Computed values

Within PBEsol, La2FeCo3As2N2 in Cm is found to have an E_form of -0.83 eV per atom.
Within LDA, Ba4NaAgLi2Te4F4 in I-42m (remark: doubtful: it includes the strain energy of another functional's geometry) is found to have an E_form of -2.40 eV per atom.
ScBiS2 in C2/c was studied in r2SCAN+SOC (remark: doubtful: it includes the strain energy of another functional's geometry), where its E_form equals -1.44 eV per atom.
Within HSE06, Pt12Ni3Cu in P4/mmm (remark: doubtful) is found to have an E_form of -0.21 eV per atom.
Within vdW-DF3-opt2, Si3C2Ge in Pmn21 (remark: doubtful: it includes the strain energy of another functional's geometry) is found to have an E_form of 0.05 eV per atom.
Within HSE06, BaZrO3 in I4/mcm is found to have an E_form of -3.48 eV per atom. In the lab, BaZrO3 (Pm-3m) shows a formation enthalpy of -1780 kJ/mol (298 K, Barin's thermochemical tables).
Within vdW-DF-cx, Y2OBr2 in C2/m (remark: doubtful: it includes the strain energy of another functional's geometry) is found to have an E_form of -2.66 eV per atom.
Within LDA, Ba6Au2Al in Fmmm (remark: doubtful: it includes the strain energy of another functional's geometry) is found to have an E_form of -0.27 eV per atom.
Within r2SCAN, Ba2In2Bi2P in C2/m is found to have an E_form of -0.73 eV per atom.
Within LAK, Mg6ZnO7 in I4/mmm (remark: doubtful: it includes the strain energy of another functional's geometry) is found to have an E_form of -2.82 eV per atom.
Within MACE-MPA-0+D3(BJ) (machine-learned potential), CaMgP2Te5Se in P1 is found to have an E_form of -0.47 eV per atom.
Y5GaAl4 in P4/mmm was studied in HSE06 (remark: doubtful: it includes the strain energy of another functional's geometry), where its E_form equals -0.52 eV per atom.
Within rev-vdW-DF2, Pt3Ag2 in R-3m (remark: doubtful: it includes the strain energy of another functional's geometry) is found to have an E_form of -0.01 eV per atom.
CuInSTe in Cc was studied in PBEsol, where its E_form equals -0.35 eV per atom.
Within HSE06, Ti2MnRh2AuAlGa in I212121 is found to have an E_form of -0.61 eV per atom.
BaCuSi in P4/nmm was studied in rVV10 (remark: doubtful: it includes the strain energy of another functional's geometry), where its E_form equals -0.24 eV per atom.
Within SOGGA11, Hf2Zr2Zn2In5 in Pm is found to have an E_form of -0.27 eV per atom.
Within PBEsol, Ba4Si3Ge9 in Cm is found to have an E_form of -0.35 eV per atom.
Al3InN4 in Pm-3m was studied in SevenNet-0 (machine-learned potential), where its E_form equals -0.60 eV per atom.
Within r2SCAN+D3(BJ), a free-standing 2D crystal of Ta4WSe10 in Cm (1 layer) is found to have an E_form of -0.77 eV per atom.
SrCaZnS3 in Cmcm was studied in PBEsol, where its E_form equals -1.69 eV per atom.
NpOSe in P4/nmm was studied in r2SCAN (remark: doubtful: it includes the strain energy of another functional's geometry), where its E_form equals -2.69 eV per atom.
Zr2Ni2In in Cmmm was studied in r2SCAN, where its E_form equals -0.52 eV per atom.
NiCuZnAl in P4mm was studied in r2SCAN, where its E_form equals -0.33 eV per atom.